Computed values

1. HAlSe2 (space group Pnma), neutral Se-site vacancy (3-fold site), relative to the pure elements, supercell of 32 atoms: DFT (PBEsol) E_form 1.22 eV
2. Sn5SiGe6 (space group P3m1), neutral Sn-site vacancy (site 1 of 5), supercell size: 36 atoms: DFT (PBE) calculated E_LUMO − E_HOMO 0.000 eV
3. zinc-blende BP (space group F-43m): DFT (PBEsol) lattice parameter a 4.521 Å, density ρ 3.003 g/cm^3, nearest-neighbor distance averaged over all atoms 1.958 Å, average distance d_avg from B to the 4 nearest atoms 1.958 Å [experiment: a = 4.538 Å (sphalerite, 298 K, low-temperature form), density 2.97 g/cm³ (cubic)]
4. hexagonal MnCoGe: DFT (PBE) average DOS within approximately ±0.2 eV of the Fermi level 0.744 states/eV per atom, spin polarisation in the vicinity of the Fermi level -13.67 %, largest local magnetic moment (spin contribution) 2.712 μB [experiment: ordered moment 2.4 μB (hexagonal Ni2In-type, for Mn, NMR)]
5. LiCr3O8 (space group Pnnm), Be substituting for Li, 1 in 4: r2SCAN meta-GGA (remark: not the ground state; doubtful: a label or description may not fit the structure that was computed) average distance from the impurity site to the 6 nearest atoms 2.015 Å
6. B20 RhSn(001) slab, 7.7 Å thick: DFT (PBEsol) nearest-neighbor distance averaged over all atoms 2.637 Å, film thickness measured between the outermost atomic centers 6.075 Å, shortest interatomic distance 2.608 Å
7. In3AlGa2P3As3(10-10) slab (space group P31m), 6.2 Å thick: PBE+D3(BJ) surface energy 0.66 J m-2
8. WReO6 (space group P4/mmm), neutral W-site vacancy, supercell size: 32 atoms: DFT (PBEsol) (remark: doubtful) average DOS within approximately ±0.4 eV of the Fermi level 0.368 states/eV per atom
9. indium monotelluride (space group P63/mmc), sheet, 3 layers thick: PBE+D3(BJ) cleavage energy 0.30 J m-2
10. HfVSi4(010) slab (space group Amm2), 7.1 Å thick: DFT (PBE) surface energy 1.61 J m-2
11. Cu3Au-type Pt3Zn(111) slab, 6.7 Å thick: PW91 WF 5.22 eV
12. HfZrSi2 (space group P21/m): PET-MAD-S 1.6 (machine-learned potential) lowest ω_opt(Γ) (< 0 if imaginary) 112.6 cm⁻¹